tetragonal SrPd₄Si₄(101) surface [I4/m, No. 87], film thickness 8.0 Å by PBEsol → work function 4.55 eV
tetragonal YGa₅Al [P4/mmm, No. 123], neutral gallium-on-yttrium antisite defect (GaY), 28-atom simulation cell by LDA → DOS within ~0.4 eV of E_F 0.388 states/eV per atom
monoclinic SnFBr [P2₁/m, No. 11], two-dimensional structure, 2-layer slab by LDA → E_vac − E_CBM 2.54 eV
α-NbO2 [I41/a], neutral Nb vacancy (site 1 of 2), 48-atom cell, Nb-rich by PBEsol (remark: doubtful) → defect formation enthalpy ΔH_f 2.68 eV
triclinic Ta₅Cu₄Ge₄ [P1̄, No. 2] by HISS → DOS within ~0.4 eV of E_F 0.212 states/eV per atom
orthorhombic In₂AlSb₃(010) surface [Imm2, No. 44], film thickness 6.8 Å by HSE06 → calculated E_g 0.73 eV
trigonal Co₆PdNi [P3m1, No. 156] by r2SCAN+rVV10 → DOS within ~0.2 eV of E_F 0.789 states/eV per atom, spin polarisation near the Fermi level -65.19 %, highest spin moment of any atom 2.040 μ_B
monoclinic ordered Hf₀.₅Zr₀.₅SSe [P2₁/m, No. 11], two-dimensional structure, 2-layer slab by r2SCAN+D3(BJ) (remark: doubtful: the k-points may have missed a band edge, or a crossing of bands) → E_vac − E_CBM 5.16 eV
InGaTe3 [P21/c], (001) surface, 22.1 Å film by MACE-MPA-0 (machine-learned potential) → E_surf 0.22 J/m2
Zr3TiW2Si4 [Amm2] by r²SCAN → calculated E_g 0.00 eV
monoclinic In₂Ga₂BAs₅(010) surface [Cm, No. 8], film thickness 4.0 Å by r²SCAN → ionization potential 5.44 eV
cubic TiNiCuAl [F4̄3m, No. 216] by MVS → DOS within ~0.2 eV of E_F 0.460 states/eV per atom, Fermi-surface average of v_F 3.115 10⁵ m/s
hexagonal Mg₂RuIn(0001) surface [P6₃/mmc, No. 194], film thickness 16.7 Å by HSE06 (remark: doubtful: it includes the strain energy of another functional's geometry) → E_surf 0.99 J/m2
monoclinic Pb₃CdSn₂Te₆ [Pm, No. 6], neutral vacancy on the tellurium sublattice (VTe) (next to 3 Pb and 3 Sn), 24-atom simulation cell by HSE06 → DOS within ~0.4 eV of E_F 0.137 states/eV per atom
rhombohedral RbNdO₂ [R3̄m, No. 166] by PBEsol+SOC → magnetic moment 0.74 μB/atom
orthorhombic FeCo₅Ni₆ [Immm, No. 71] by EAM (force field) → bulk modulus B 174 GPa
wurtzite InAs [P6₃mc, No. 186] by PBEsol → elastic constant C44 21.02 GPa, polycrystalline Poisson's ratio ν (Hill average) 0.302, aggregate compressional wave velocity V_P 4.000 km s⁻¹, S-wave velocity of the polycrystalline material 2.131 km s⁻¹, Debye temperature (elastic) 232.9 K; vs lab value: InAs (F-43m): Poisson's ratio 0.282 (isotropic average of measured elastic constants), longitudinal speed of sound 4.35 km/s, transverse speed of sound 2.35 km/s, Debye temperature 249 K (bulk value)
orthorhombic CaIrZn₂ [Cmcm, No. 63] by optB88-vdW → DOS within ~0.4 eV of E_F 0.436 states/eV per atom
tetragonal Ag₃Cu [P4/nmm, No. 129], gold-on-silver substitution (AuAg) (site 3 of 3), 1 of 24 replaced by optPBE-vdW (remark: doubtful: it includes the strain energy of another functional's geometry) → energy of substitution -0.28 eV
monoclinic SbSeS [Cm, No. 8] by TM (remark: doubtful: it includes the strain energy of another functional's geometry) → E_form -0.27 eV atom⁻¹
tetragonal Au₅Cu₄Al [P4/mmm, No. 123], mercury-on-gold substitution (HgAu) (next to 2 Au and 8 Cu), 1 of 20 replaced by PBEsol → energy of substitution 0.28 eV
trigonal ThIrAl [P31m, No. 157], nickel-on-iridium substitution (NiIr) (next to 3 Al and 6 Th), 1 of 9 replaced by HSE06 → DOS within ~0.4 eV of E_F 0.485 states/eV per atom
La2Rh [R-3m], (11-20) surface, 8.5 Å film by optPBE-vdW → DOS within ~0.2 eV of E_F 1.170 states/eV per atom
trigonal Rh₂Ga₂Ge [P3̄m1, No. 164], neutral vacancy on the germanium sublattice (VGe), 30-site supercell, all Δμ = 0 relative to the elemental phases by HSE06 (remark: doubtful: it includes the strain energy of another functional's geometry) → defect formation enthalpy ΔH_f 2.21 eV
monoclinic ordered Zr₁.₇₅Ti₀.₂₅Co [C2/m, No. 12], close dopant pair by HSE06 (remark: doubtful: it includes the strain energy of another functional's geometry) → binding energy E_b of the defect pair (negative for attraction) -0.059 eV
monoclinic OsRh₄ [C2/m, No. 12] by SevenNet-0 (machine-learned potential) → average volume per atom 14.4 Å3/atom
Bi2In2Sb2Te9 [Cm], sheet, 1 layer by rVV10 → ionization potential 5.27 eV
trigonal Y₃Rh₂AuZn₃ [P31m, No. 157], neutral vacancy on the zinc sublattice (VZn), 27-atom simulation cell by r²SCAN → DOS within ~0.4 eV of E_F 0.554 states/eV per atom
monoclinic Ni₃Sb₂As₂(010) surface [P2₁/c, No. 14], film thickness 12.7 Å by r²SCAN → work function 4.81 eV
tetragonal Sc₂Pd₂Ag(100) surface [P4/mbm, No. 127], film thickness 3.7 Å by HISS (remark: doubtful) → DOS within ~0.2 eV of E_F 0.659 states/eV per atom
tetragonal MnIr₂Co [P4/mmm, No. 123] by HSE03 → highest spin moment of any atom 3.845 μ_B
MgMn2Cl6 [C2/m], sheet, 2 layers by LDA (remark: not the ground state) → highest spin moment of any atom 4.781 μ_B